Computed values

compound; symmetry; experiment; theory; formation energy [eV/atom]
SrAl6; P42/mnm; -; DFT-r2SCAN; -0.11
ThO2; Fm-3m; formation enthalpy -1226.4 kJ/mol (fluorite, 298 K, combustion calorimetry); DFT-r2SCAN; -4.19
tetragonal RaPd₂P₂; I4/mmm, No. 139; -; DFT-r2SCAN; -0.81
monoclinic Sr₂PO₃N; C2/m, No. 12; -; DFT-r2SCAN; -2.58
Ca4Bi2Te; I-42d; -; r2SCAN+rVV10; -1.32
hexagonal YOs₃B₂; P6/mmm, No. 191; -; DFT-PBE; -0.33
Cs4ZnO3; Aea2; -; DFT-r2SCAN; -1.30
monoclinic K₂Tc₃Se₆; C2/c, No. 15; -; DFT-r2SCAN; -0.89
CsCl-type YIr; -; formation enthalpy -132 kJ/mol, or -0.683 eV/atom (powder, direct synthesis calorimetry at 1473 K); DFT-PBE; -0.79
LiCrVO4; Imma; -; r2SCAN+U; -2.44
orthorhombic Ba₂BiScO₅; Ima2, No. 46; -; DFT-r2SCAN; -2.76
rhombohedral ScGaS₂; R3̄m, No. 166; -; HSE06+D3; -1.45
IrSe2; C2/m; -; DFT-r2SCAN; -0.39
trigonal WTeSe; P3̄m1, No. 164; -; r2SCAN+D4; -0.32
tetragonal NbGeSb; P4/nmm, No. 129; -; DFT-r2SCAN; -0.37
tetragonal YRu₂Si₂; I4/mmm, No. 139; -; DFT-PBE; -0.90
NaY3C; P-3m1; -; r2SCAN+rVV10; -0.22
HfO(SO4); C2/c; -; DFT-r2SCAN; -2.38
perovskite KMgH₃; -; -; DFT-r2SCAN; -0.36
hexagonal SmThAl₆; P6̄m2, No. 187; -; DFT-r2SCAN; -0.47
CaYSi4N7; P63; -; DFT-r2SCAN; -1.44
Rb6Ba3P4S16; P-4; -; r2SCAN+rVV10; -1.31
orthorhombic BeInF₃; Pca2₁, No. 29; -; r2SCAN+rVV10; -2.83
monoclinic CaSnS₃; C2/c, No. 15; -; r2SCAN+rVV10; -1.22